First-principles data

* InGaSSe (R3m), sheet, 1 layer: rev-vdW-DF2 calculated smallest direct gap 1.274 eV
* rutile germanium dioxide(101) surface (No. 136), 4.8 Å thin film: r2SCAN calculated smallest direct gap 4.042 eV; vs lab value: bulk GeO2 (rutile, P42/mnm): band gap 4.68 eV (10 K, optical absorption)
* ordered Sn<sub>0.5</sub>Ge<sub>0.5</sub>Se (No. 11), atomically thin sheet, thickness 1 layer: HSE06@PBE calculated smallest direct gap 1.660 eV
* ZrHf<sub>2</sub>Se<sub>6</sub> (No. 162): LDA (remark: doubtful: the gap is so narrow that the bands may be crossed or inverted) calculated smallest direct gap 1.037 eV